DFT results

Calculations on the (001) surface of C54 TiSi2 (space group Fddd) (6.3 Å film) with LDA yield an electronic density of states near the Fermi level (within about 0.2 eV) of 0.869 states/eV per atom.
With LAK, we obtain for Si₅Sn (space group Imm2, orthorhombic) (remark: doubtful: it includes the strain energy of another functional's geometry) a ΔE_f of 0.11 eV/atom.
Calculations on CoFe₂Ni (space group P4/mmm, tetragonal) with PBE (remark: doubtful: it includes the strain energy of another functional's geometry) yield a ΔE_f of 0.02 eV/atom.
With PBEsol, we obtain for substitutional nitrogen on the oxygen site (site 3 of 3) in Ruddlesden–Popper O₇Sr₃V₂ (space group I4/mmm, tetragonal) (14.3% N-doped) (remark: doubtful: the average over energy may be far from the value at the Fermi level itself, and can even change the other way) an electronic density of states near the Fermi level (within about 0.4 eV) of 0.216 states/eV per atom.
With LDA, we obtain for the (11-20) surface of Zn5Se4Te (space group R3m) (4.0 Å film) a nearest-neighbor distance averaged over all atoms of 2.364 Å, a slab thickness d between the centres of the outermost atoms of 2.845 Å and a min. internuclear distance of 2.341 Å.
Experimentally, BN (cubic, F-43m) has an electron affinity of -0.3 eV. With rVV10, we obtain for a 2D form of boron nitride (space group P6̄m2, hexagonal) (2L) (remark: doubtful) an EA of 1.42 eV.
Calculations on YCo2Ge2 (space group I4/mmm) with MACE-MPA-0 (machine-learned potential) yield a ΔE_f of -0.62 eV/atom.
Calculations on AlGa₃O₁₂Zn₆ (space group Pm, monoclinic) with LDA yield a harmonic mean of the directional hole effective masses of 1.026 m_0 and an enthalpy of mixing ΔH_mix from the R3m end members Zn₃Ga₂O₆ and Zn₃Al₂O₆ of 15.56 meV per atom.
Calculations on the (11-20) surface of MgZn2O3 (space group P3m1) (6.5 Å film) with PBEsol yield an IP of 5.75 eV.
Calculations on Al₂PSbZr₄ (space group Pm, monoclinic) with PET-MAD-S 1.6 (machine-learned potential) yield a Hill-averaged shear modulus G_H of 66.43 GPa, a Young's modulus E in the Hill approximation of 167.1 GPa, a maximum zone-centre vibrational frequency of the computational cell of 350.8 cm^-1 and an enthalpy of mixing ΔH_mix from the Pmn21 end members Zr₂AlSb and Zr₂AlP of 15.29 meV per atom.
Experiment gives Mo0.5W0.5Se2 (monolayer, P63/mmc) an optical gap of 1.65 eV (monolayer, 12 K, photoluminescence). With PBE+D3(BJ), we obtain for substitutional aluminum on the molybdenum site in MoSe₄W (space group P6̄m2, hexagonal) (1 out of 4) a computed maximum gap around the Fermi energy of 0.617 eV and a computed ε(lowest unoccupied) − ε(highest occupied) of 0.000 eV.
Calculations on CNNb₂ (space group P4/mmm, tetragonal) with LDA (remark: doubtful: it includes the strain energy of another functional's geometry) yield a ΔE_f of -1.05 eV/atom.
Calculations on a neutral gallium-on-phosphorus antisite (next to 1 Al and 3 Ga) in AlGaInP₃ (space group P3m1, trigonal) (24-atom host supercell) with r2SCAN+rVV10 yield a computed maximum gap around the Fermi energy of 0.570 eV and a computed ε(lowest unoccupied) − ε(highest occupied) of 0.000 eV.
With HSE06@PBE, we obtain for the (010) surface of Cd2HgSTe2 (space group Imm2) (4.5 Å film) an IP of 5.76 eV.
Calculations on Zr substituting for Hf in HfTa2C3 (space group I4/mmm) (20% Zr) with TPSS yield an electronic density of states near the Fermi level (within about 0.4 eV) of 0.293 states/eV per atom.
Calculations on Ag₄SeTe (space group Pc, monoclinic) with PBEsol yield a Hill-averaged shear modulus G_H of 14.76 GPa, a Young's modulus E in the Hill approximation of 41.47 GPa, a Poisson's ratio (Voigt–Reuss–Hill average) of 0.404, an isotropic aggregate V_P of 3.278 km s⁻¹, an isotropic aggregate V_S of 1.315 km s⁻¹ and a Debye temperature from elastic constants of 161.5 K.
Calculations on the neutral tellurium vacancy (site 2 of 3) in Pt₃SeTe₅ (space group R3, rhombohedral) (36-atom host supercell) with PBE yield an average displacement of first-nearest-neighbor atoms away from the defect site of 0.066 Å and a maximum host-atom displacement Δr_max of 0.107 Å.
With PBE, we obtain for Al₂BiO₆Sc (space group R3, rhombohedral) a volume of 10.7 Å³/atom.
Experiment gives Co (Fm-3m) a volume of 11.13 Å³/atom (291 K, diffraction). With PET-OMat-S (machine-learned potential), we obtain for face-centered cubic cobalt a volume of 10.9 Å³/atom.
With RPBE, we obtain for the Sn₃Y(111) surface (space group Pm3̄m, cubic) (10.6 Å thick) (remark: doubtful) an electronic density of states near the Fermi level (within about 0.2 eV) of 0.583 states/eV per atom.
Calculations on the CeOPRu(100) surface (space group P4/nmm, tetragonal) (7.9 Å thick) with PBEsol yield a magnetic moment per atom of 0.11 μ_B/atom.
Calculations on a 2D form of CuO₂Sn with HSE06 yield a maximum spin magnetic moment on a single atom of 0.679 μ_B.
Calculations on the rutile-type ruthenium dioxide(001) surface (20.1 Å thick) with r2SCAN yield a specific surface energy of 2.00 J/m².
With optB86b-vdW, we obtain for a (100)-oriented film of iridium monosilicide (~8 Å thick, outermost Si replaced by Al) an electronic density of states near the Fermi level (within about 0.2 eV) of 0.600 states/eV per atom.